Lu5Sn3 in #193
functional: HSE06 hybrid DFT
lattice constant a: 8.757 Å
lattice constant c: 6.397 Å

rhombohedral Bi2Se3
functional: revPBE
remark: it relaxed far from the starting structure
volume: 40 Å³/atom
measured: volume = 28.38 Å³/atom (diffraction)